When monoclinic ZrVMo$_{2}$N$_{4}$ (space group P2/m) (P2/m order with 44% unlike pairs) is calculated with r²SCAN, the density of electronic states g(E) within roughly 0.4 eV on either side of the Fermi level is 0.463 states/eV per atom.
When 24R-SiC (space group R3m) is calculated with GFN1-xTB (tight binding), the harmonic average of the effective mass of holes over crystal directions is 0.881 m_0. Measurements on SiC (phase not stated) find a hole mass of 1 m_e (mean value).
We ran HSE06+D3 on C5H5FAtN (space group P21/m) and found that its mean distance between the At site and its first-shell neighbors is 2.420 Å.
When triclinic Cu$_{3}$As$_{2}$O$_{8}$ (space group P-1) (-2.25% uniaxial strain along [100]) is calculated with PBEsol (remark: not the ground state), the total magnetic moment per atom is 0.18 μB/atom.
When orthorhombic La$_{3}$Ni$_{2}$Sn$_{7}$ (space group Cmmm) (-2.4% uniaxial strain along [010], other dimensions held) is calculated with PBEsol, the density of electronic states g(E) within roughly 0.4 eV on either side of the Fermi level is 0.412 states/eV per atom and the applied uniaxial stress (σ > 0 for tension) is -3.792 GPa.
When InSc2Ni (space group P4/mmm) is calculated with revTPSS (remark: doubtful: it includes the strain energy of another functional's geometry), the enthalpy of formation is -0.48 eV/atom.
We ran PET-MAD-S 1.6 (machine-learned potential) on Y4Pb5Ge (space group C2/m) and found that its average volume per atom is 28.3 Å³ per atom.
When La4Zn4InGa3 (space group Pm) is calculated with PBEsol, the average volume per atom is 22.3 Å³ per atom.
We ran r²SCAN on tetragonal MnBeSe$_{2}$ (space group I-42d) (on the lattice of MgBeSe2) and found that its largest local spin magnetic moment μ$_{spin}$ is 4.432 μ_B.
When tetragonal Ti$_{2}$Cu$_{3}$ (space group P4/nmm) (+3.6% biaxial strain in the (001) plane) is calculated with PBEsol, the average volume per atom is 13.9 Å³ per atom. In experiments on unstrained Ti2Cu3 (P4/nmm), the volume is 13.67 Å³/atom (diffraction).
When cubic PtAg$_{3}$ (space group Pm-3m) is calculated with LDA, the density of electronic states g(E) within roughly 0.2 eV on either side of the Fermi level is 0.294 states/eV per atom and the Fermi-surface average of v$_{F}$ is 8.246 10⁵ m/s.
We ran r²SCAN on hexagonal HfScZn$_{4}$ (space group P6$_{3}$mc) and found that its computed band gap E$_{g}$ is 0.00 eV.
When hexagonal ordered BaZnGe$_{0.5}$Sn$_{0.5}$ (space group P-6m2) is calculated with HSE06, the density of electronic states g(E) within roughly 0.2 eV on either side of the Fermi level is 0.162 states/eV per atom.
When orthorhombic Ti$_{2}$As (space group Pnma) is calculated with PET-OMat-S (machine-learned potential), the enthalpy of formation is -0.85 eV/atom.
We ran PBEsol on rhombohedral La$_{4}$AuAg$_{2}$In (space group R-3m) and found that its enthalpy of formation is -0.44 eV/atom.
We ran MACE-MPA-0 (machine-learned potential) on rhombohedral SrPb$_{2}$Sb$_{2}$ (space group R-3m) and found that its lowest zone-centre optic mode frequency (negative when imaginary) is 33.59 cm-1.
We ran SOGGA on rhombohedral SrAg$_{3}$ (space group R-3m) and found that its enthalpy of formation is -0.11 eV/atom.
When monoclinic CH$_{4}$N$_{2}$S (space group P2$_{1}$/c) (at 8 GPa) is calculated with HISS, the computed band gap E$_{g}$ is 5.22 eV.
When ilmenite-type MgGeO$_{3}$ (-0.5% uniaxial strain along [0001]) is calculated with PET-OMAD-S (machine-learned potential), the strain energy is 0.180 meV per atom and the applied uniaxial stress (σ > 0 for tension) is -1.191 GPa.
We ran PBEsol+DMFT on L12 FePd$_{3}$ (space group Pm-3m) and found that its computed band gap E$_{g}$ is 0.00 eV. When it is measured, the band gap is 0 eV (a metal, no gap).
We ran r²SCAN on tetragonal ScAg$_{2}$O$_{4}$ (space group I4$_{1}$/a) (on the lattice of ScCu2O4) (remark: doubtful: a missing or small moment may come from starting with too little spin, or none) and found that its density of electronic states g(E) within roughly 0.4 eV on either side of the Fermi level is 0.450 states/eV per atom.
We ran HSE06 on triclinic Cs$_{2}$CaSnO$_{4}$ (space group P-1) (P-1 order) and found that its ΔE vs. P2/m order is -17.35 meV per atom.
When tetragonal ordered In$_{0.5}$Sc$_{0.5}$BN$_{2}$ (space group I-42m) is calculated with MACE-MPA-0 (machine-learned potential) (remark: without LO-TO splitting), the highest-frequency Γ mode without LO–TO splitting is 788 cm-1.
When trigonal Nb$_{3}$Si$_{5}$C$_{8}$ (space group P3m1) is calculated with PET-OMat-S (machine-learned potential), the average volume per atom is 12.0 Å³ per atom.